{"formula": "As₂SbY₄", "sg": "Cmcm, No. 63", "xc": "r²SCAN+rVV10", "principal component of the electric field gradient at the antimony site [×10²¹ V/m²]": 11.7, "principal component of the electric field gradient at the arsenic site [×10²¹ V/m²]": -2.07, "η of the EFG at As": 0.37}
{"formula": "211 MAX phase AlCTi₂", "xc": "r²SCAN0", "formation energy from the elements [eV atom⁻¹]": -0.8}
{"formula": "zinc-blende AsGa", "case": "Fe_Ga", "xc": "HSE06", "ZPL of the conduction-band-to-defect transition (initial charge state 0) [eV]": 0.98, "lattice relaxation energy for electron capture by the 0 charge state [eV]": 0.10, "emission maximum assuming radiative electron capture by a center of charge 0 [eV]": 0.88, "emission FWHM at room temperature for electron capture in charge state 0 [eV]": 0.17}
{"formula": "FOY", "sg": "Pnma, No. 62", "case": "S_F, growth conditions giving the lowest defect formation energy", "xc": "r²SCAN with HSE06 band edges", "remark": "further charges may be stable", "defect formation energy at the valence band maximum (q = +2) [eV]": -0.47, "defect formation energy at the valence band maximum (q = +1) [eV]": 0.33}
{"formula": "BiTe", "sg": "P-3m1", "case": "holes", "xc": "HSE06+SOC", "absolute Seebeck coefficient S(T = 600 K) at doping level N = 1e+18 cm⁻³ [μV K⁻¹]": 6, "absolute Seebeck coefficient S(T = 600 K) at doping level N = 1e+21 cm⁻³ [μV K⁻¹]": 13}
{"formula": "rhombohedral AlLaO₃", "case": "F_O–Va_Al", "xc": "HSE06", "remark": "a level of F_O–v_Al may be missing", "metastable (−/2−) level relative to the valence band maximum [eV]": 0.87, "metastable (−/2−) level's depth below the conduction band minimum [eV]": 4.59}
{"formula": "wadsleyite (Mg2SiO4)", "sg": "Imma", "case": "F on O's site, site 4e at 0 0.25 0.78, in the growth that favours it most", "xc": "r²SCAN with HSE06 band edges", "midgap formation energy [eV]": -0.07}
{"formula": "ordered In₀.₂₅Al₀.₇₅N", "sg": "Cm, No. 8", "xc": "r²SCAN", "orientation-averaged linear expansion coefficient α(300 K) [ppm/°C]": 3.6, "average linear thermal expansion coefficient between 300 and 1000 K [ppm/°C]": 5.3, "αL (full QHA, 300 K) [ppm/°C]": 3.6, "Gruneisen constant at room temperature": 0.85, "(∂P/∂T)_V at room temperature [MPa/K]": 2.0, "volumetric expansion from zero-point vibrations relative to the static lattice [% of volume]": 0.75}
{"formula": "β-Ga₂O₃", "sg": "C2/m, No. 12", "case": "Ir_Ga, 4i, frac. coords. 0.34 0 0.19, growth conditions minimizing the defect's E_form", "xc": "r²SCAN with HSE06 band edges", "remark": "further charges may be stable", "defect formation energy at the valence band maximum (q = +1) [eV]": -1.64, "defect formation energy at the valence band maximum (q = 0) [eV]": 0.85}
{"formula": "sulvanite (Cu₃S₄V)", "case": "at the r²SCAN equilibrium geometry", "xc": "G₀W₀@r²SCAN", "theoretical band-gap energy [eV]": 2.0, "observed": "band gap = 1.3 eV (infrared absorption edge)"}
{"formula": "Li₄PaSe₈Y₃", "sg": "R-3m, No. 166", "xc": "r²SCAN", "average Bader charge of Li [e]": 0.91, "average Bader charge of Y [e]": 1.92, "average Bader charge of Pa [e]": 1.98, "average Bader charge of Se [e]": -1.42}
{"formula": "Co₂CuLa", "sg": "R3m, No. 160", "xc": "r²SCAN+SOC", "magnetocrystalline anisotropy coefficient [MJ/m³]": -0.93, "magnetocrystalline anisotropy energy [meV per magnetic atom]": -0.21}